DFT results

Task: estimate the r²SCAN result for Al1 Ga1 N2 (space group P3m1, #156).
Answer: bulk modulus B 205 GPa

Q: What does PET-OMAD-S (machine-learned potential) give for Mo3 N4 Ti1 (space group P-6m2, #187)?
A: The bulk modulus B is 317 GPa.

Task: estimate the MACE-MPA-0+D3(BJ) (machine-learned potential) result for Cd1 Hg1 S1 Se1 (space group P3m1, #156).
Answer: bulk modulus B 49 GPa

Task: estimate the PBEsol result for Mg1 Se4 Zn3 (space group P-43m, #215).
Answer: bulk modulus B 61 GPa

Q: What does PET-OMAD-S (machine-learned potential) give for Cs3Rb3Cl3IBr2 (space group Cmm2)?
A: The bulk modulus B is 16 GPa.

Q: What does SevenNet-l3i5 (machine-learned potential) give for Sr2ZrTiO6 (space group Fm-3m)?
A: The bulk modulus B is 160 GPa.

Q: What does PBEsol give for RuRh (space group P4/mmm)?
A: The bulk modulus B is 323 GPa.

Q: What does PET-OMat-S (machine-learned potential) give for Al2 As3 In2 P1 (space group Pmm2, #25)?
A: The bulk modulus B is 60 GPa.

Q: What does SevenNet-l3i5 (machine-learned potential) give for Pa3 Sb4 (space group I-43d, #220)?
A: The bulk modulus B is 77 GPa.

Task: estimate the PET-OMat-S (machine-learned potential) result for Fe3NiP2 (space group Pmn21).
Answer: bulk modulus B 211 GPa

Q: What does MACE-MPA-0 (machine-learned potential) give for CdBi2O6 (space group Pmn21)?
A: The bulk modulus B is 87 GPa.

Q: What does revPBE give for K1 O8 Rb1 Tc2 (space group I-4, #82)?
A: The bulk modulus B is 13 GPa.

Q: What does EAM (force field) give for Ag1 Au1 Pt3 (space group P-1, #2)?
A: The bulk modulus B is 227 GPa.

Task: estimate the PBE result for Mo1 Te8 Zr1 (space group P422, #89).
Answer: bulk modulus B 33 GPa

Task: estimate the PBE result for cubic BaSnO3 (space group Pm-3m, #221).
Answer: bulk modulus B 134 GPa
Measurements on BaSnO3 (Pm-3m) find a bulk modulus of 145.8 GPa (polycrystal, 95% dense, ultrasonic pulse-echo).

Task: estimate the SevenNet-l3i5 (machine-learned potential) result for Ba1 Hf2 O6 Sr1 (space group Fm-3m, #225).
Answer: bulk modulus B 161 GPa

Q: What does GFN1-xTB (tight binding) give for Al1 As3 Ga3 Sb1 (space group Pmm2, #25)?
A: The bulk modulus B is 59 GPa.

Task: estimate the MACE-MPA-0 (machine-learned potential) result for Al3 Cu2 Ni2 (space group C2/m, #12).
Answer: bulk modulus B 134 GPa

Q: What does SevenNet-l3i5 (machine-learned potential) give for Ge3 Ni2 Pd3 V1 (space group Amm2, #38) (remark: doubtful: it relaxed to a cell whose proportions differ from the given one's by over 8%)?
A: The bulk modulus B is 167 GPa.

Task: estimate the LDA result for 3C-SiC.
Answer: bulk modulus B 229 GPa
Experimentally, it has a bulk modulus of 225 GPa (cubic).

Task: estimate the PET-OMAD-S (machine-learned potential) result for Al1 Ga1 In1 Sc1 Se6 (space group R3, #146).
Answer: bulk modulus B 70 GPa

Task: estimate the PET-MAD-S 1.6 (machine-learned potential) result for Ca1 Te3 Zr1 (space group Pnma, #62).
Answer: bulk modulus B 44 GPa

Q: What does PBE give for Al3 Ru1 Sc4 (space group Im-3m, #229)?
A: The bulk modulus B is 94 GPa.

Task: estimate the PBEsol result for SrCa2AsBr3 (space group P4/mmm).
Answer: bulk modulus B 36 GPa